DFT results

Task: estimate the HSE06 hybrid DFT result for La2NiP2 (space group #139).
Answer: volume 24.9 Å³ per atom

Task: estimate the DFT-LDA result for HfNbCGa (space group #186).
Answer: volume 14.6 Å³ per atom

Task: estimate the HSE12 result for InB3As2Sb2 (space group #5).
Answer: volume 18.8 Å³ per atom

Experiment gives Cu2HgSnSe4 (I-42m) a volume of 24.25 Å³/atom (diffraction).
Task: estimate the r2SCAN meta-GGA result for stannite Cu2HgSnSe4 (space group I-42m).
Answer: volume 24.7 Å³ per atom

Task: estimate the TM result for BaPtCd3 (space group I4mm).
Answer: volume 25.2 Å³ per atom

Task: estimate the PET-OMAD-S (machine-learned potential) result for Ti4AlSn (space group C2/m).
Answer: volume 17.1 Å³ per atom

Task: estimate the DFT (PBEsol) result for HgIn2Te2Se2 (space group #3).
Answer: volume 31.6 Å³ per atom

Q: What does PET-OMAD-S+D3(BJ) (machine-learned potential) give for ordered CsSnBr1.25Cl1.75 (space group #6)?
A: The volume is 30.7 Å³ per atom.

Task: estimate the r2SCAN meta-GGA result for V2Cr3 (space group #139).
Answer: volume 12.0 Å³ per atom

Task: estimate the DFT (PBEsol) result for Zr3N2 (space group #166) (pressure: 4.5 GPa).
Answer: volume 13.9 Å³ per atom

Task: estimate the MACE-MPA-0 (machine-learned potential) result for DyYTi4Co4 (space group #65).
Answer: volume 17.1 Å³ per atom

Task: estimate the r2SCAN meta-GGA result for SrNb2Cu2 (space group #139).
Answer: volume 20.0 Å³ per atom

Task: estimate the DFT (PBEsol) result for LaY2LuO6 (space group #156).
Answer: volume 13.7 Å³ per atom

Task: estimate the DFT-LDA result for TiRu2Si (space group #225).
Answer: volume 12.8 Å³ per atom

Q: What does HSE06+D3(BJ) give for Hf2TaSe3Te3 (space group #156)?
A: The volume is 24.4 Å³ per atom.

When unstrained TaSe2 (P63/mmc) is measured, the volume is 21.67 Å³/atom (diffraction).
Q: What does rVV10 give for 4Ha-tantalum diselenide (biaxial ε∥ = -1%, (0001) plane)?
A: The volume is 22.5 Å³ per atom.

Q: What does r2SCAN meta-GGA give for Mn2FePt9 (space group #164)?
A: The volume is 14.9 Å³ per atom.

Task: estimate the optB88-vdW result for ZnPbAs2 (space group #122) (pressure: 2 GPa).
Answer: volume 26.7 Å³ per atom

Q: What does r2SCAN meta-GGA give for In4S4TeSe (space group Imm2)?
A: The volume is 31.7 Å³ per atom.

Task: estimate the HSE06 hybrid DFT result for TiV2Cr (space group P4/mmm).
Answer: volume 13.5 Å³ per atom

Task: estimate the HSE06 hybrid DFT result for Hf2MnPd (space group #225).
Answer: volume 17.0 Å³ per atom

Q: What does PBE0-1/3 give for KBr2 (space group #12) (biaxial ε∥ = +4.5%, (100) plane)?
A: The volume is 43.2 Å³ per atom.

Task: estimate the SevenNet-0 (machine-learned potential) result for La7In (space group #225).
Answer: volume 35.1 Å³ per atom

Measurements on Ta3Sn (Pm-3n) find a volume of 18.36 Å³/atom (diffraction).
Task: estimate the SOGGA result for Ta3Sn (space group #65).
Answer: volume 18.1 Å³ per atom